{"formula": "Hf2TiNbO8", "sg": "P2", "xc": "DFT-PBEsol", "ΔEf [eV/atom]": -3.2}
{"formula": "beta-NiZn", "sg": "Pm-3m", "case": "-1.2% uniaxial strain along [001]", "xc": "DFT-PBEsol", "average volume per atom [Å³ per atom]": 11, "lab value": "unstrained NiZn (Pm-3m): volume = 12.30 Å³/atom (diffraction)"}